## Sr<sub>2</sub>FeI<sub>6</sub> (Fm-3m, #225)
GGA-PBEsol results
calculated E<sub>gap</sub>: 0.5 eV

## LiIn<sub>3</sub>As<sub>2</sub>Se<sub>2</sub> (P-4m2, #115)
GGA-PBEsol results
wavenumber of the lowest-lying optical phonon at the Brillouin zone centre (negative if imaginary): 43.22 1/cm

## beta-Si<sub>3</sub>N<sub>4</sub> (P6<sub>3</sub>/m, #176), P63/m before relaxation
r²SCAN results
ε<sub>∞</sub> (isotropic average): 4.013
experimental value: electronic permittivity = 4

## ZrTi9Ge6 (Amm2), at 3 GPa
r²SCAN results
atomic volume: 16 Å³ per atom

## CoMnNiS<sub>4</sub> (Imma, #74)
GGA-PBE results
cell length a: 6.625 Å
lattice constant b: 6.785 Å
c lattice constant: 9.474 Å
volumetric mass density: 4.692 g/cc
nearest-neighbor distance averaged over all atoms: 2.210 Å

## GaAl<sub>5</sub>N<sub>6</sub> (R32, #155)
HSE06@PBE results
calculated E<sub>gap</sub>: 4.0 eV

## Ga2AlInO6 (Cm)
GGA-PBE results
calculated E<sub>gap</sub>: 2.1 eV

## La<sub>2</sub>ScTiO<sub>6</sub> (P4/mmm, #123), P = 6 GPa
r²SCAN results
remark: doubtful
maximum site-projected spin moment: 0.506 μB

## ordered MgSn<sub>0.5</sub>Si<sub>0.5</sub>O<sub>3</sub> (R3, #146), +3% uniaxial strain parallel to [0001]
GGA-PBEsol results
energy difference ΔE with respect to the unstrained lattice: 6.308 meV/atom
uniaxial stress (tension positive): 6.976 GPa

## LiPd2FeO4 (C2/m), +3% biaxial strain in the (010) plane
GGA-PBE results
net magnetic moment μ: 0.3 μB per atom

## WReTe<sub>4</sub> (P-6m2, #187)
rev-vdW-DF2 results
volumetric mass density: 9.485 g/cc
nearest-neighbor distance averaged over all atoms: 2.720 Å
cell length a: 3.600 Å
c lattice constant: 13.73 Å
average of the 3 shortest interatomic distances from the Te site: 2.720 Å

## Mg2GeZnS4 (P4mm), shear strain of +1.5% between the [100] and [001] directions
LDA results
remark: doubtful: the cells may differ in a second way, such as a distortion that only some of them made, so their differences needn't come from the stated change
near-Fermi-level density of states (DOS, window half-width ≈ 0.2 eV): 0.050 states/eV per atom
energy difference ΔE with respect to the unstrained lattice: 0.370 meV/atom